DFT results

PET-OMat-S+D3(BJ) (machine-learned potential) run on bismuth diselenide (P1̄, triclinic), P = 1 GPa finished: V/N = 27.2 Å³/atom
DFT-HSE06 run on Mg₃Cu₄Al (I4/mmm, tetragonal) finished: V/N = 15.0 Å³/atom
DFT (LDA) run on Au2InSn (P4/mmm) finished: V/N = 20.1 Å³/atom
DFT-PBEsol run on Hf3Ta2WN6 (P3m1), -3% uniaxial strain along [11-20] finished: V/N = 10.6 Å³/atom
r²SCAN+rVV10 run on Ta4HfSSe9 (R3m) finished: V/N = 22.5 Å³/atom
DFT-r2SCAN run on RuAg4Cu5 (P3m1) (remark: doubtful) finished: V/N = 14.2 Å³/atom
r²SCAN+D3(BJ) run on C₇H₇BrN₂S (P1̄, triclinic), P = 1 GPa finished: V/N = 10.8 Å³/atom; vs observed: C7H7BrN2S (P-1) at ambient pressure: volume = 11.90 Å³/atom (100 K, diffraction)
DFT-PBEsol run on Nb2MnIr3 (Cmmm), spins 120° spiral finished: V/N = 14.5 Å³/atom
MACE-MPA-0 (machine-learned potential) run on TaMo₈ (I4/mmm, tetragonal), P = 1.5 GPa finished: V/N = 15.9 Å³/atom
DFT-r2SCAN run on Ta₄Ga₃Al (Pmm2, orthorhombic), uniaxial [001] strain of +0.5% finished: V/N = 16.3 Å³/atom
PET-MAD-S 1.6+D3(BJ) (machine-learned potential) run on C3BrN (P21/m), at 4 GPa finished: V/N = 15.0 Å³/atom
DFT-r2SCAN run on Mg₄Ir₈Al₃Si (Pm3̄m, cubic) finished: V/N = 13.7 Å³/atom